DFT results

According to PBE+U, BaAgV2F11 (I4/m) has a largest spin moment on one atom of 1.070 μB.
According to vdW-DF-cx, Mn3Co3Ge2 (No. 38) has a net moment of 0.97 μB/atom.
At the HSE06@PBE level, InGa2AlSe4 (No. 156) (+2% biaxial strain in the (0001) plane) shows a calculated band gap of 1.11 eV.
At the MACE-MPA-0+D3(BJ) (machine-learned potential) level, moschelite (mercury(I) iodide) (-0.75% uniaxial strain along [100]) shows a volume of 36.2 Å³/atom. In experiments on unstrained HgI (I4/mmm), the volume is 35.39 Å³/atom (diffraction).